Within r²SCAN, Ga2 Ni1 Zr6 [P-62m] is found to have a volume of 20 Å³ per atom.
Be1 O2 Zn1 [I-42d] was studied in r2SCAN+U, scaled to measurement, where its Mn²⁺ emission energy (r2SCAN+U) equals 2.18 eV.
potassium dititanate (K2Ti2O5) [C2/m] was studied in HSE06, where its computed bandgap energy equals 5.0 eV.
An isolated Cu impurity in Nb7 Pt1 [R-3m] was studied in r²SCAN, where its copper heat of solution equals 0.27 eV, its heat of solution of copper at its solubility limit equals 0.30 eV, its change in supercell volume due to one Cu atom equals -1.7 Å^3 and its ΔH_sol(saturation) − ΔH_sol(elemental reference) equals 0.03 eV.
A (02-21) slab of Al7 Cu2 Y3 [R-3m] was studied in r²SCAN, where its electron work function equals 3.9 eV.
Within r²SCAN, a (310) slab of Mg4 Se5 Zn1 [Cmc2_1] is found to have an E_surf of 0.5 J/m².
A neutral Mo vacancy in Gd2Mo3O12 [Pba2] (Mo-rich) was studied in r²SCAN, where its energy of formation equals 11.7 eV.
Ba1 Ge1 Mg3 N4 [Cm] was studied in HSE06, where its volume equals 14 Å³ per atom.
Ga4Cr2O9 [P-3c1] was studied in r2SCAN+U, where its net spin moment equals 0.0 Bohr magnetons per atom.
Within r2SCAN+rVV10, a (101) slab of F8 Na5 Tl1 [Immm] is found to have a semilocal IP of 6.46 eV and a χ (semilocal DFT) of 2.40 eV.
Within PBEsol, Ru3 Sc5 [P6_3/mcm] is found to have a shear modulus G of 41 GPa and an E of 110 GPa.
Within r2SCAN0, Ca24 Mg7 O32 Zn1 [Fmmm] is found to have a net spin moment of 0.0 Bohr magnetons per atom.
Within RPBE, the (001) surface of Mn2Pd3 [I4/mmm] (remark: on (001), next to Mn and Pd) is found to have a RPBE energy of H2 fragments coadsorbed on neighboring sites of -0.24 eV.
Cl1 Ge1 [R-3m] was studied in r²SCAN, where its net spin moment equals 0.0 Bohr magnetons per atom.
In5Te3 [Cmcm] was studied in r2SCAN+rVV10, where its volume equals 30 Å³ per atom.
Within r²SCAN, Cd1 Cu2 Ge1 Se3 Te1 [Cm] is found to have a volume of 24 Å³ per atom.
The (021) surface of HfPtZn [Cmcm] was studied in r²SCAN, where its E_surf equals 1.9 J/m².
Within r2SCAN+rVV10, the (101) surface of V5Ge3 [I4/mcm] is found to have an electron work function of 4.3 eV.
Within HSE06 with spin-orbit coupling where it matters, at 300 K, Ba6Ga2O8(O2) [I4/m] (carriers: electrons) is found to have an electron density-of-states effective mass (HSE06) of 2.47 m_e.
Within PBEsol, at the ground state's structure, Gd1 I6 K2 Tl1 [C2] is found to have an estimated energy of the trivalent cerium 5d state below the bottom of the conduction band of 1.11 eV.
Within r²SCAN, brownmillerite-type Sr2In2O5 is found to have a bulk modulus of 111 GPa.
As measured, CdSe0.8Te0.2 (alloy, P63mc) has a band gap of 1.56 eV (film, optical absorption). Cd5 Se4 Te1 [I-4] was studied in HSE06, where its computed Eg (direct) equals 1.49 eV.
Within r2SCAN+rVV10, K2 Li2 Sn1 Te4 [Fmm2] is found to have a ΔEf of -0.9 eV/atom.
Bi4 P2 Te3 [P-3m1] was studied in rev-vdW-DF2, where its density equals 7.82 g cm⁻³ and its decomposition energy ΔEd (compound minus competing phases) equals 62 meV atom⁻¹.